DFT results

formula & space group & case & functional & remark & result & experiment \\
\hline
MnPd$_{14}$Cu & P4/mmm, #123 & - & r²SCAN & - & cell length a 5.488 Å; lattice parameter c 7.821 Å & - \\
SiO$_{2}$ & P6$_{3}$22, #182 & Sb on the Si site, 1 in every 12 substituted & r²SCAN & - & cell length a 5.055 Å; lattice parameter c 8.761 Å; mean dopant–neighbour distance over the 4 closest atoms 1.972 Å; volumetric strain based on volume per atom 2.547 % & - \\
SiBi4Se7 & P-3m1 & - & r2SCAN+rVV10 & - & cell length a 4.093 Å; lattice parameter c 22.69 Å & - \\
Sr$_{4}$GaBi & C2/c, #15 & Ge on the Bi site, 1 in every 4 substituted & r²SCAN & - & cell length a 10.41 Å; b-axis length 14.90 Å; lattice parameter c 7.282 Å; mean dopant–neighbour distance over the 8 closest atoms 3.392 Å; volumetric strain based on volume per atom -1.477 % & - \\
GaAl$_{3}$N$_{2}$As$_{2}$ & P3m1, #156 & P on the As site (next to 4 Al), 1 in every 8 substituted & r²SCAN & - & cell length a 3.548 Å; lattice parameter c 11.82 Å; mean dopant–neighbour distance over the 4 closest atoms 2.299 Å; volumetric strain based on volume per atom -0.789 % & - \\
zeta-Ti$_{4}$N$_{3}$ & - & O on the N site (site 2 of 2), 1 in every 12 substituted & r²SCAN & - & cell length a 2.993 Å; lattice parameter c 28.90 Å; mean dopant–neighbour distance over the 6 closest atoms 2.140 Å; volumetric strain based on volume per atom 0.035 % & - \\
GdNi$_{2}$O$_{4}$ & I4$_{1}$/a, #88 & - & GGA-PBEsol & - & cell length a 5.572 Å; lattice parameter c 9.516 Å & - \\
Zr2Mo3Si4 & P21/c & - & r²SCAN & - & cell length a 6.700 Å; b-axis length 6.739 Å; lattice parameter c 6.595 Å & - \\
SrMg$_{2}$Rh & Cmcm, #63 & In on the Mg site, 1 in every 16 substituted & r²SCAN & - & cell length a 4.337 Å; b-axis length 11.23 Å; lattice parameter c 8.027 Å; mean dopant–neighbour distance over the 6 closest atoms 2.904 Å; volumetric strain based on volume per atom -0.144 % & - \\
La$_{2}$ZnSi & P2$_{1}$/m, #11 & - & r²SCAN & - & cell length a 6.130 Å; b-axis length 4.173 Å; lattice parameter c 8.855 Å & - \\
CuAl$_{2}$AsSe$_{2}$ & F222, #22 & - & r²SCAN & - & cell length a 5.589 Å; b-axis length 5.590 Å; lattice parameter c 16.91 Å; density ρ 4.405 g cm⁻³; mean distance to the closest neighbouring atom 2.423 Å; average distance from As to its 4 nearest neighbors 2.438 Å & - \\
orthorhombic MgGeN$_{2}$ & - & - & HSE06 & - & cell length a 5.493 Å; b-axis length 6.598 Å; lattice parameter c 5.163 Å & a = 5.502, b = 6.625, c = 5.184 Å (293 K, powder XRD, on the paper's own axes) \\
Ti$_{4}$AuInC$_{2}$ & P$\bar{6}$m2, #187 & - & r²SCAN & - & cell length a 3.099 Å; lattice parameter c 13.88 Å & - \\
Cu$_{2}$C$_{3}$S$_{3}$ & P$\bar{1}$, #2 & - & r²SCAN & - & cell length a 3.884 Å; b-axis length 8.230 Å; lattice parameter c 8.319 Å & - \\
alpha2-Ti$_{3}$Al & - & Mo on the Ti site, 1 in every 18 substituted & r²SCAN & - & cell length a 5.759 Å; lattice parameter c 4.621 Å; mean dopant–neighbour distance over the 12 closest atoms 2.846 Å; volumetric strain based on volume per atom -0.656 % & - \\
Cr$_{2}$Hf$_{2}$C$_{3}$ & R3m, #160 & Sc on the Hf site (3-fold site), dopant: Sc, 25% & GGA-PBEsol & doubtful & cell length a 3.142 Å; lattice parameter c 27.72 Å; mean dopant–neighbour distance over the 3 closest atoms 2.193 Å; volumetric strain based on volume per atom 0.389 % & - \\